DFT results

We ran PW91 on PdNi (R-3m, rhombohedral) and found that its volume is 13.3 Å³ per atom.
When Ge4Si (Imma, orthorhombic) (biaxially strained by +1.5% in the (001) plane) is calculated with Tersoff (force field), the volume is 22.5 Å³ per atom.
When sphalerite (zinc sulfide) (at 3 gigapascals) is calculated with PBE, the volume is 19.4 Å³ per atom. Experiment gives ZnS (F-43m) at ambient pressure a volume of 20.51 Å³/atom (diffraction).
We ran PET-MAD-S 1.6 (machine-learned potential) on Al2YLuO6 (R32, rhombohedral) and found that its volume is 10.0 Å³ per atom.
We ran PET-OMAD-S+D3(BJ) (machine-learned potential) on ZnMgO2 (Cm, monoclinic) (biaxially strained by -0.75% in the (001) plane) and found that its volume is 11.5 Å³ per atom.
We ran PET-OMat-S (machine-learned potential) on Cr2YLaO6 (R3, rhombohedral) (at 5 gigapascals) and found that its volume is 11.6 Å³ per atom.
When AlMg (Pm-3m, cubic) is calculated with PBE, the volume is 19.4 Å³ per atom.
When MoCoSi2 (P4/mmm, tetragonal) is calculated with PBE, the volume is 12.6 Å³ per atom.
When Al2HgCSi (P3m1, trigonal) (at 3 gigapascals) is calculated with PET-MAD-S 1.6 (machine-learned potential), the volume is 16.6 Å³ per atom.
We ran PBEsol on alpha-molybdenum disilicide (uniaxial [001] strain of +2.4%) and found that its volume is 13.5 Å³ per atom. When unstrained MoSi2 (I4/mmm) is measured, the volume is 13.42 Å³/atom (diffraction).
We ran rigid-ion Morse (force field) on Ba2ZrTiO6 (P4/mmm) (started as P4/mmm) and found that its volume is 13.8 Å³ per atom.
We ran PET-OMAD-S (machine-learned potential) on 4H-silicon carbide (biaxially strained by -1% in the (0001) plane) and found that its volume is 10.2 Å³ per atom. Experiment gives unstrained SiC (R3m) a volume of 10.35 Å³/atom (diffraction).
When PdCo2Si6 (P-3m1, trigonal) is calculated with PBEsol, the volume is 13.6 Å³ per atom.
We ran r²SCAN on NbTa3S10 (Pmm2, orthorhombic) and found that its volume is 22.6 Å³ per atom.
We ran MACE-MPA-0 (machine-learned potential) on Ti2LaNaS6 (Amm2, orthorhombic) and found that its volume is 21.7 Å³ per atom.
When CdCl2-type nickel chloride is calculated with rev-vdW-DF2, the volume is 19.4 Å³ per atom. Experimentally, NiCl2 (R-3m) has a volume of 20.31 Å³/atom (diffraction).